Crystal  Symmetry  System  lab value  Functional  Remark  Result
Sr2Si5N8  Pmn2_1  -  -  DFT (r2SCAN)  -  density 3.90 g cm⁻³; decomposition energy ΔE_d (compound minus competing phases) -48 meV per atom; cohesive energy E_c 5.74 eV per atom
(111) L12 Pd3Au surface  -  -  -  DFT (r2SCAN)  -  surface energy γ 1.39 J/m2
calcium vanadium oxide Ca5VO6  C2/m  -  -  r2SCAN+rVV10  -  volume 12.9 Å3/atom
Mg12Cd4Te15S  R3m  (11-23) surface  -  DFT (r2SCAN)  -  surface energy γ 0.52 J/m2
lithium lanthanum antimonide LiLaSb  P6_3/mmc  (10-11) surface  -  RPBE  -  RPBE adsorption energy of C 1.35 eV
zirconium telluride ZrTe3  P2_1/m  -  -  vdW-DF-cx  -  magnetic moment per atom 0.00 μ_B/atom
lutetium tungsten oxide Lu2WO6  P2/c  (102) surface  -  DFT (r2SCAN)  -  surface energy γ 1.22 J/m2
gallium tin sulfide Ga2Sn2S5  Pna2_1  -  -  DFT (r2SCAN)  -  magnetic moment per atom 0.00 μ_B/atom
thulium manganese oxide TmMnO3  Pnma  -  ordered moment = 3.75 μB (orthorhombic perovskite, for Mn, 2 K, neutron powder diffraction)  DFT (r2SCAN)  4f moments left out  maximum local magnetic moment 3.17 μB; saturation magnetic polarisation J_s 0.00 T; lowest energy among non-FM spin configurations, referenced to FM -7 meV per magnetic atom
barium tantalum oxide Ba3Ta2O8  R-3m  -  -  hybrid DFT (HSE06)  -  formation energy from the elements -3.06 eV per atom
Zr2P3S  P4mm  -  -  DFT (r2SCAN)  -  magnetic moment per atom 0.00 μ_B/atom
tantalum sulfide Ta2S  P4/nmm  -  -  optB86b-vdW  -  formation energy from the elements -0.64 eV per atom
CuZn3 intermetallic  P6_3/mmc  -  -  DFT (r2SCAN)  -  density 8.22 g cm⁻³; decomposition energy ΔE_d (compound minus competing phases) 0 meV per atom; cohesive energy E_c 2.17 eV per atom; DOS at E_F 0.20 per eV per atom
HfAu2  I4/mmm  (001) surface  -  DFT (r2SCAN)  -  surface energy γ 1.68 J/m2
zirconium tantalum carbide ZrTa2C2  R-3m  (01-15) surface  -  the study of adsorption in HSE06+D4 (starting from r2SCAN's structures)  -  energy of adsorption of oxygen from D4-corrected HSE06 -2.90 eV
Hf3Fe8Sn intermetallic  R3m  -  -  DFT (r2SCAN)  -  maximum local magnetic moment 2.52 μB; saturation magnetic polarisation J_s 1.07 T; abs(P(E_F)) 8 %; lowest energy among non-FM spin configurations, referenced to FM 35 meV per magnetic atom
CaAlSiN3  P2_1  -  -  hybrid DFT (HSE06)  -  volume 11.7 Å3/atom
FeSi-type MnSi  -  -  volume = 11.84 Å³/atom (diffraction)  DFT (r2SCAN)  -  volume 11.8 Å3/atom
yttrium indium oxide YInO3  P6_3cm  -  -  the study of doping limits (r2SCAN+rVV10, against HSE06's band edges)  -  n-type doping limit (E_CBM − E_F) -0.81 eV; p-type doping limit above the VBM 0.82 eV
indium aluminum nitride In2AlN3  Imm2  -  -  r2SCAN+rVV10  -  elastic shear modulus 74 GPa; Young's modulus (Y) 193 GPa
thorium niobium carbide ThNbC2  R-3m  -  -  DFT (r2SCAN)  -  density 9.95 g cm⁻³; cohesive energy E_c 7.32 eV per atom; DOS at E_F 0.361 per eV per atom
La2YO3  P-3m1  (10-12) surface  -  DFT (r2SCAN)  on (10−12), N next to La and Y, H to La  activation barrier E_a for NH3(ads) dissociation calculated with the r2SCAN functional 0.89 eV; adsorption energy ΔE_ads of NH3 dissociated into neighboring fragments, calculated with r2SCAN -2.07 eV; NH3 dissociation TS energy (r2SCAN) -0.101 eV
KIn2Bi3 intermetallic  P-42_1m  -  -  r2SCAN+rVV10  -  elongation of the Wulff shape 1.07; flatness of the crystal's equilibrium form 1; proportion of the equilibrium particle surface occupied by the dominant facet type 42 %; Wulff-shape surface energy Σγ_hkl A_hkl/ΣA_hkl 0.43 J/m2; nanoparticle formation energy (size 5 nm) -0.103 eV per atom; sphericity of the Wulff shape 0.96
EuMg2Ag  Cmcm  -  -  DFT (r2SCAN)  -  volume 25.5 Å3/atom
bismuth copper vanadium oxide Bi4Cu3V2O14  P-1  -  -  r2SCAN+U  -  theoretical smallest direct gap 2.15 eV; theoretical electronic band gap E_g with SOC included 2.07 eV
Sb16Se21S3  P-1  interstitial Ni  -  r2SCAN+rVV10, against HSE06's band edges  -  donor ionization energy 0.75 eV; trap depth of the deepest defect level, relative to the nearest band edge 0.73 eV
mercury cadmium gallium selenide HgCd4Ga2Se8  I-4m2  -  -  r2SCAN+rVV10  -  theoretical band gap 1.01 eV
moganite (SiO2)  C2/c  -  SiO2 (quartz, P3121): band gap = 9.0 eV (approximate)  DD-r2SCANH  -  theoretical band gap 10.53 eV
copper antimonide CuSb  P6_3/mmc  (11-21) surface  -  DFT (r2SCAN)  -  WF 4.53 eV
scandium aluminum silicide Sc2AlSi2  P4/mbm  treated as non-magnetic  -  r2SCAN+rVV10  -  volume 17.2 Å3/atom
Ti4WC5  R-3m  -  -  r2SCAN+rVV10  -  magnetic moment per atom 0.00 μ_B/atom
tetradymite-type Sb2Te2Se  -  scheme: MBD-FI, parts: layers  -  HSE06+MBD-FI (on r2SCAN+rVV10's structures)  -  HSE06+MBD-FI exfoliation energy 16.0 meV/Å^2